IrZrP(10-10) in P-62m, hexagonal, 16.6 Å film by r2SCAN+SOC -> mean density of states in a window of roughly ±0.2 eV centred on E_F 0.440 states/eV per atom
Zn5Pd4Zr in P4/mmm, tetragonal, neutral missing palladium atom (next to 5 Pd, 8 Zn and 1 Zr), 40-atom cell, from the pure elements by DFT (PBEsol) -> formation enthalpy 1.6 eV
WGdO4Cl in C2/m, monoclinic by DFT (PBEsol) -> cell parameter a 10.30 Å, cell parameter along the b axis 7.337 Å, lattice parameter c 6.869 Å [measured: a = 10.322 Å (single crystal, single-crystal X-ray diffraction, on the paper's own axes)]
Sr2LaRh4Sb3 in P-4m2, neutral Sr vacancy, 30-atom cell, from the pure elements by OFR2 (remark: doubtful: it includes the strain energy of another functional's geometry) -> formation enthalpy 2.9 eV
Sn2Al3CoZr3(10-10) in P-62m, hexagonal, 12.1 Å film by HSEsol -> mean density of states in a window of roughly ±0.2 eV centred on E_F 0.330 states/eV per atom, degree of spin polarisation around E_F 11.41 %, maximum local spin moment 1.235 Bohr magnetons
Fr3HBr2 in P-3m1, trigonal by HSE06 hybrid DFT -> mean atomic volume 47 Å³/atom
Zn3Mg5 in P63/mcm, hexagonal, gold substituting for magnesium (8-fold site), 1 in 20 by SCAN+rVV10 (remark: doubtful: it includes the strain energy of another functional's geometry) -> substitution energy -1.1 eV
Ga6InP7 in R3, rhombohedral, neutral missing phosphorus atom (site 3 of 3), 28-atom cell, from the pure elements by PET-OMat-S (machine-learned potential) -> formation enthalpy 2.7 eV
Pb2AlTi5(100) in I4/mcm, tetragonal, 10.6 Å film by DFT-LDA -> vacuum work function 4.4 eV
NiPtCo3Fe5(110) in P4mm, tetragonal, 5.8 Å film by DFT (PBEsol) -> vacuum work function 5.0 eV
W3Ta3B4 in C2, monoclinic, neutral missing boron atom (site 3 of 3), 30-atom cell, from the pure elements by SOGGA11 (remark: doubtful: it includes the strain energy of another functional's geometry) -> formation enthalpy 1.7 eV
Pt2SnTiS8 in P2/m, monoclinic, rhodium substituting for platinum (site 1 of 2), 1 in 4 by rev-vdW-DF2 -> substitution energy 0.3 eV
PdAu4Ag3, (100) film, about 10 Å thick ({110} on the underlying tetragonal axes), with Cd for the outermost Ag by optPBE-vdW (remark: doubtful) -> mean density of states in a window of roughly ±0.2 eV centred on E_F 0.285 states/eV per atom
Al5Ga in P-3m1, trigonal by SCAN -> mean density of states in a window of roughly ±0.4 eV centred on E_F 0.391 states/eV per atom
ZrHf6N7 in C2/m, monoclinic by r2SCAN meta-GGA -> cell parameter a 5.553 Å, cell parameter along the b axis 3.206 Å, lattice parameter c 18.43 Å
Cu4Ag2Ni in I4mm, tetragonal, neutral missing nickel atom, 35-atom cell by r2SCAN meta-GGA -> mean density of states in a window of roughly ±0.4 eV centred on E_F 0.400 states/eV per atom
AlAu5Pd6 in Immm, orthorhombic, neutral missing gold atom (site 2 of 3), 24-atom cell, from the pure elements by HSE06 hybrid DFT (remark: doubtful: it includes the strain energy of another functional's geometry) -> formation enthalpy 1.6 eV
Ni13V2(100) in P-1, triclinic, 8.5 Å film by DFT (PBEsol) -> γ_surf 2.9 J/m²
Bi2In3SbTe9 in Cm by rVV10 -> K_0 33 GPa
V2CrB6 in P6/mmm, (10-10) surface, 4.4 Å film by DFT (PBEsol) -> total magnetic moment per atom 0.0 μ_B/atom
Hf3ZrRh2 in P4/mmm, (110) surface, 4.6 Å film by HSE06 hybrid DFT -> vacuum work function 3.8 eV
W2VCN2(11-20) in P-6m2, hexagonal, 7.1 Å film by HSE06 hybrid DFT (remark: doubtful: it includes the strain energy of another functional's geometry) -> γ_surf 3.4 J/m²
fcc cobalt(111), 8.0 Å film by PBEsol+SOC -> total magnetic moment per atom 1.7 μ_B/atom
cubic zirconium carbide by DFT (PBEsol) -> mean density of states in a window of roughly ±0.4 eV centred on E_F 0.165 states/eV per atom